Calculated properties

According to HSEsol, defect chalcopyrite CdAl2Te4 [I-4] has a computed band gap of 2.54 eV.
According to r2SCAN+rVV10, CsAs2Te4 [P-1] has a computed band gap of 1.07 eV.
At the hybrid DFT (HSE06) level, Dy2(SeO4)3 [Pbcn] (remark: 4f levels left out) shows a computed band gap of 6.37 eV.
According to r2SCANh, Cu2SiSe3 [Cc] has a computed band gap of 1.38 eV.
At the hybrid DFT (HSE06) level, Sm2C3N6 [C2/m, no. 12] (remark: 4f levels left out) shows a computed band gap of 3.54 eV.
According to hybrid DFT (HSE06), Sc3BO6 [Cmc21, no. 36] has a computed band gap of 5.68 eV.
At the DD-r2SCANH with spin-orbit coupling level, Nb3InO9 [Cc, no. 9] shows a computed band gap of 4.36 eV.
According to hybrid DFT (HSE06), Dy2TeSe2 [Immm, no. 71] (remark: 4f levels left out) has a computed band gap of 2.04 eV.
According to hybrid DFT (HSE06), In2MgN2 [R-3m, no. 166] has a computed band gap of 1.00 eV.
At the r2SCAN+rVV10 level, ordered Mg0.25Hg0.75Se [I-42m, no. 121] shows a computed band gap of 0.30 eV.
According to DFT (r2SCAN), NbScSr2O6 [P21/c, no. 14] has a computed band gap of 3.54 eV.
According to DFT (r2SCAN), AlCu3S4 [I-42m, no. 121] has a computed band gap of 0.00 eV.
According to DFT (r2SCAN), LiSc4Al3 [R-3m] has a computed band gap of 0.00 eV.
At the DFT (r2SCAN) level, manganese distannide [I4/mcm, no. 140] shows a computed band gap of 0.00 eV.
According to DD-RSH-CAM with spin-orbit coupling, ordered Cd0.75Zn0.25S [I-42m, no. 121] has a computed band gap of 2.89 eV.
At the hybrid DFT (HSE06) level, NaTlS3 [Cm] shows a computed band gap of 1.93 eV.
At the hybrid DFT (HSE06) level, Ca3Sn2O7 [Cmc21] shows a computed band gap of 4.49 eV.
At the hybrid DFT (HSE06) level, V4YGd3O16 [C222, no. 21] shows a computed band gap of 4.50 eV.
According to r2SCAN+U, ZrVO3 [R3c] has a computed band gap of 2.01 eV.
At the hybrid DFT (HSE06) level, YLiSe2 [R-3m, no. 166] shows a computed band gap of 2.39 eV.
According to r2SCANh, Cu2Sr3O4Cl2 [I4/mmm, no. 139] has a computed band gap of 1.77 eV.
Measurements on ZrSe3 (P21/m) find an optical gap of 1.25 eV (ZrSe3 type). At the r2SCAN+rVV10 level, zirconium triselenide [P21/m, no. 11] shows a computed band gap of 0.62 eV.
At the HSE06 with spin-orbit coupling level, HgP2 [P63/mmc, no. 194] shows a computed band gap of 0.28 eV.
As measured, BiPO4 (P21/c) has an optical gap of 3.8 eV (from a Tauc plot for an indirect gap, at an unstated temperature, by diffuse reflectance, on a powder). At the hybrid DFT (HSE06) level, hexagonal BiPO4 [P3121] shows a computed band gap of 5.77 eV.